DFT results

We ran HSE06+D3 on CH6BF4N3 [R3m] (at 2 GPa) and found that its average volume per atom is 8 Å^3/atom. Experiment gives CH6BF4N3 (R3m) at ambient pressure a volume of 9.73 Å³/atom (diffraction).
We ran DFT-PBEsol on WTaSi [No. 189] and found that its average volume per atom is 15 Å^3/atom.
We ran DFT-r2SCAN on Hf₂TiWAlN₅ [No. 44] and found that its average volume per atom is 10 Å^3/atom.
We ran DFT-PBEsol on CuPS₃ [No. 12] (C2/m configuration, 43% heteroatomic pairs) and found that its average volume per atom is 20 Å^3/atom.
We ran DFT-r2SCAN on In2AlP2As [P3m1] and found that its average volume per atom is 25 Å^3/atom.
We ran PBEsol+U on AlNiTlF₆ [No. 149] ((0001) in-plane biaxial strain of +3.6%) and found that its average volume per atom is 16 Å^3/atom.
We ran DFT-PBEsol on perovskite FeSrO₃ ((001) in-plane biaxial strain of +2%) and found that its average volume per atom is 11 Å^3/atom.
We ran r2SCAN+D3(BJ)-ATM on Sr2Zr3O8 [C2/m] and found that its average volume per atom is 15 Å^3/atom.
When Sr4PdAu3 [Pmm2] (+0.75% uniaxial strain along [001]) is calculated with DFT-r2SCAN, the average volume per atom is 29 Å^3/atom.
When In₂PdBr₄Cl₂ [No. 139] (-1% uniaxial deformation along [001]) is calculated with DFT (LDA), the average volume per atom is 25 Å^3/atom.
When BiInS₂ [No. 166] ((0001) in-plane biaxial strain of +1.6%) is calculated with WC, the average volume per atom is 27 Å^3/atom.
When ZnHg4Se2Te3 [I-4m2] (+0.5% biaxial strain in the (001) plane) is calculated with MACE-MPA-0 (machine-learned potential), the average volume per atom is 33 Å^3/atom.
When BiCu [No. 51] ((001) in-plane biaxial strain of -1%) is calculated with rev-vdW-DF2, the average volume per atom is 22 Å^3/atom.
We ran r2SCAN+D3(BJ) on C2H6N10O2 [P-1] (at 4.5 GPa) and found that its average volume per atom is 8 Å^3/atom. Experimentally, C2H6N10O2 (P-1) at ambient pressure has a volume of 8.77 Å³/atom (298 K, diffraction).
We ran DFT-HSE06 on ZnSiSb₂ [No. 33] and found that its average volume per atom is 28 Å^3/atom.
When 6R-TaSe₂ (at a pressure of 4.5 GPa) is calculated with HSE06+D3(BJ), the average volume per atom is 19 Å^3/atom. In experiments on TaSe2 (P63/mmc) at ambient pressure, the volume is 21.75 Å³/atom (diffraction).
We ran DFT-r2SCAN on Ga₃VMn₂ [No. 123] and found that its average volume per atom is 14 Å^3/atom.
We ran DFT-PBEsol on Sr3Zn4Si2 [C2/m] (at 1.5 GPa) and found that its average volume per atom is 23 Å^3/atom.
When Sc4SiGe3 [P-1] (P-1 order with 25% unlike pairs) is calculated with PET-OMAD-S (machine-learned potential), the average volume per atom is 18 Å^3/atom.
We ran DFT-PBEsol on Ni₇Mo₂ [No. 12] (remark: doubtful: it relaxed to a cell whose proportions differ from the given one's by over 8%) and found that its average volume per atom is 11 Å^3/atom.
We ran DFT-PBEsol on Al₂Os₃Cr [No. 65] and found that its average volume per atom is 13 Å^3/atom.
When C₄H₁₂Br₄FeP [No. 216] (at a pressure of 2 GPa) is calculated with r2SCAN+D3(BJ), the average volume per atom is 13 Å^3/atom.
We ran SevenNet-0 (machine-learned potential) on WCu3Al2 [P63/mmc] and found that its average volume per atom is 13 Å^3/atom.
When Al₃S₄ [No. 65] is calculated with PET-MAD-S 1.6 (machine-learned potential), the average volume per atom is 17 Å^3/atom.
When MgLa2ZrO6 [R-3] (+1.5% biaxial strain in the (0001) plane) is calculated with GAM, the average volume per atom is 14 Å^3/atom.
We ran HSEsol on D019 WCo3 [P63/mmc] (+1.2% biaxial strain in the (0001) plane) (remark: doubtful) and found that its average volume per atom is 11 Å^3/atom. In the lab, unstrained WCo3 (P63/mmc) shows a volume of 11.69 Å³/atom (diffraction).
When tetragonal Mo5Si3 [I4/mcm] (at 4 GPa) is calculated with DFT-PBEsol, the average volume per atom is 14 Å^3/atom. In the lab, Mo5Si3 (I4/mcm) at ambient pressure shows a volume of 14.17 Å³/atom (diffraction).
We ran PBEsol+U+D3(BJ) on LaAgF4 [P4/mmm] and found that its average volume per atom is 15 Å^3/atom.
When Al₂Ru [No. 70] ((001) in-plane biaxial strain of -2%) is calculated with DFT-HSE06, the average volume per atom is 13 Å^3/atom.
When Sr₆CTeCl₆ [No. 123] is calculated with r2SCAN+rVV10, the average volume per atom is 31 Å^3/atom.
When GaInPSb [No. 17] ((001) in-plane biaxial strain of +2%) is calculated with SG4, the average volume per atom is 27 Å^3/atom.
We ran DFT-r2SCAN on Na₄KBr₅ [No. 71] and found that its average volume per atom is 28 Å^3/atom.